Computed values

| Crystal | Space group | lab value | Method | Result |
|---|---|---|---|---|
| Y$_{2}$OTe$_{2}$ | Ibam | - | r2SCAN+rVV10 | shear modulus μ 29.0 GPa; Young's modulus 76.6 GPa; Poisson's ratio (μ) 0.32; crystallographic density D$_{x}$ 6.01 g/cc; bulk modulus B 69.7 GPa; universal anisotropy index A^U 1.5 |
| BaGaB$_{4}$O$_{8}$(OH)·H$_{2}$O | P-1 | - | r²SCAN | main component V$_{zz}$ of the EFG tensor at Ba 6.24 ×10²¹ V/m²; EFG asymmetry (Ba) 0.51; magnitude of the Ba quadrupole coupling constant 35.6 MHz; highest ν$_{NQR}$(Ba) 18.6 MHz; main component V$_{zz}$ of the EFG tensor at Ga -2.21 ×10²¹ V/m²; EFG asymmetry (Ga) 0.40 |
| NaCdF$_{4}$ | P2$_{1}$/c | - | r²SCAN | V/N 14.7 A^3/atom |
| Sc$_{5}$MoRu$_{6}$ | Immm | - | r²SCAN | free-carrier plasma energy without interband screening 5.26 eV; lowest unscreened intraband plasma energy over electric-field directions 4.98 eV; lowest plasmon energy 11.23 eV; total solar absorptance of an opaque surface 43 %; luminous transmittance T$_{lum}$ for a 10 nm thin film 19 %; width of the hyperbolic frequency range 0.00 eV |
| Mg6NiCoO8 | P4/mmm | - | r2SCAN+U | electron occupation of the 3d subshell per nickel atom 8.3; occupied Ni 3d band centre relative to the VBM -2.89 eV; electron occupation of the 3d subshell per cobalt atom 7.2; occupied Co 3d band centre relative to the VBM -2.51 eV; electron occupation of the 2p subshell per oxygen atom 5.5; occupied O 2p band centre relative to the VBM -3.03 eV |
| Ti$_{4}$Ni$_{2}$P$_{3}$ | Amm2 | - | r²SCAN | PDOS(E$_{F}$) of titanium 3d orbitals per eV per atom of Ti 0.86; PDOS(E$_{F}$) of nickel 3d orbitals per eV per atom of Ni 0.46; PDOS(E$_{F}$) of phosphorus 3p orbitals per eV per atom of P 0.062 |
| Sc$_{2}$Cu$_{2}$Zn | Immm | - | r²SCAN | average volume of scandium atoms by Bader partitioning 12.1 Å3; average volume of copper atoms by Bader partitioning 19.7 Å3; average volume of zinc atoms by Bader partitioning 19.6 Å3 |
| Bi2CuSbO6 | P2_1/c, #14 | - | r²SCAN | effective mass of holes at 19° to the bc-plane normal 6.0 m_e; hole effective mass along [010] 7.9 m_e; effective hole mass along a direction tilted 19° from the c axis 7.9 m_e |
| Ag$_{4}$Au$_{4}$In | I4/mmm | - | r²SCAN | DOS at the Fermi level 0.25 per eV per atom |
| Ga2O3 | R-3 | Ga2O3 (C2/m): volume = 10.44 Å³/atom (273 K, diffraction) | r²SCAN | V/N 10.1 A^3/atom |
| TiV$_{2}$Si$_{6}$ | C222 | - | r²SCAN | average QTAIM charge of Ti 1.24 e; average QTAIM charge of V 0.90 e; average QTAIM charge of Si -0.51 e |
| Ba$_{2}$CuWO$_{6}$ | C2/m | - | r²SCAN | elastic modulus c$_{44}$ 22.0 GPa; elastic modulus c$_{55}$ 45.2 GPa; elastic modulus c$_{66}$ 50.0 GPa; elastic modulus c$_{15}$ 4.4 GPa; elastic modulus c$_{25}$ -6.7 GPa; elastic modulus c$_{35}$ 0.8 GPa |
| Zr$_{2}$RuPd | P4/mmm | - | r²SCAN | electron occupation of the 4d subshell per zirconium atom 2.9; occupied Zr 4d band centre relative to E$_{F}$ -2.80 eV; electron occupation of the 4d subshell per ruthenium atom 7.4; occupied Ru 4d band centre relative to E$_{F}$ -2.88 eV; electron occupation of the 4d subshell per palladium atom 9.2; occupied Pd 4d band centre relative to E$_{F}$ -3.90 eV |
| La$_{3}$Ni$_{4}$Ga$_{4}$ | I-43m | - | r²SCAN | real part ε$_{1}$ of the complex permittivity for 633 nm light -0.20; ε″(633 nm) 24 |
| La$_{2}$Au$_{2}$In | P4/mbm | - | r²SCAN | average QTAIM charge of La 1.53 e; average QTAIM charge of Au -1.31 e; average QTAIM charge of In -0.44 e |
| Pb$_{3}$FeF$_{9}$·H$_{2}$O | P-1 | - | r2SCAN+U | average QTAIM charge of Pb 1.63 e; average QTAIM charge of Fe 2.13 e; average QTAIM charge of O -1.24 e; average QTAIM charge of H 0.64 e; average QTAIM charge of F -0.78 e |
| Fr$_{2}$AgF$_{6}$ | I4/mmm | - | r²SCAN | formation energy from the elements -1.99 eV/atom |
| Na4Co3PaO8 | C2/m | - | r2SCAN+U | fully spin-polarised energy range at the top of the valence band 0.31 eV; E$_{CBM}$(opposite spin) − E$_{CBM}$ 1.89 eV |
| YAu$_{2}$Al$_{4}$Si | P4/nmm | - | r²SCAN | real part ε$_{1}$ of the complex permittivity for 633 nm light 5.4; ε″(633 nm) 20 |
| Li$_{3}$ScSe$_{3}$ | R-3 | - | r²SCAN | conduction-band effective mass parallel to the ab plane 1.9 m_e; effective electron mass in the c direction 3.3 m_e |
| Cu2InAlS4 | I-42m | - | r²SCAN | average volume of copper atoms by Bader partitioning 13.9 Å3; average volume of indium atoms by Bader partitioning 18.3 Å3; average volume of aluminum atoms by Bader partitioning 5.4 Å3; average volume of sulfur atoms by Bader partitioning 26.5 Å3 |
| PaHIBr | R3m | - | r2SCAN+rVV10 | 450 nm reflectance 15 %; 550 nm reflectance 11 %; 633 nm reflectance 10 %; 650 nm reflectance 10 % |
| Cu13CrSi3S16 | P-43n | - | r²SCAN | shear modulus μ 37.0 GPa; Young's modulus 97.6 GPa; Poisson's ratio (μ) 0.32; crystallographic density D$_{x}$ 4.34 g/cc; bulk modulus B 90.2 GPa; universal anisotropy index A^U 0.59 |
| EuNiB$_{3}$O$_{7}$ | Cmme | - | r2SCAN+U | magnetisation μ$_{0M}$ 0.88 T; spin polarization P at the Fermi energy 100 % |
| Li$_{2}$CdUS$_{4}$ | P2/m | - | r²SCAN | effective density of states in the valence band at 300 K 1.4e+20 per cm³; spacing between the uppermost valence band and the next one of like spin 0.47 eV; energy distance to the opposite-spin VBM 1.34 eV |
| ZnGa$_{2}$Se$_{2}$S$_{2}$ | P1 | - | r²SCAN | conduction-band effective mass at 17° from [01−1] 0.20 m_e; conduction-band effective mass at 3° from the a axis 0.21 m_e; conduction-band effective mass at 22° from the normal to the (001) plane 0.26 m_e |
| LiCeZnAs$_{2}$ | P3m1 | - | r2SCAN shifted to the HSE06 gap | refractive index extrapolated to infinite wavelength 3.23; electronic dielectric constant 10.4; n at 589 nm 3.81; double refraction at long wavelengths 0.039; double refraction for 589 nm light 0.056; threshold energy for direct absorption of 1 per micrometer 1.40 eV |
| TbCrB$_{4}$ | Pbam | - | r²SCAN | electron occupation of the 5d subshell per terbium atom 2.1; occupied Tb 5d band centre relative to E$_{F}$ -3.98 eV; electron occupation of the 3d subshell per chromium atom 4.9; occupied Cr 3d band centre relative to E$_{F}$ -2.58 eV; electron occupation of the 2p subshell per boron atom 2.5; occupied B 2p band centre relative to E$_{F}$ -4.32 eV |
| C$_{8}$H$_{4}$N$_{2}$ | Pmn2$_{1}$ | - | r2SCAN+rVV10 | energy above the ground-state hull 322 meV atom⁻¹; cohesive energy (E$_{coh}$) 5.58 eV/atom; crystallographic density D$_{x}$ 1.34 g/cc |
| AmReH$_{9}$ | P6$_{3}$/mmc | - | HSE06 | theoretical band gap E$_{g}$ 1.32 eV |
| Ca$_{2}$MgIr$_{4}$Ge$_{3}$ | P-4m2 | - | r²SCAN | DOS at the Fermi level 0.34 per eV per atom |
| Ba$_{6}$Ag$_{2}$Al | Fmmm | - | r2SCAN+rVV10 | minimum Ba–Ag interatomic distance 3.44 Å; minimum Ba–Al interatomic distance 3.51 Å |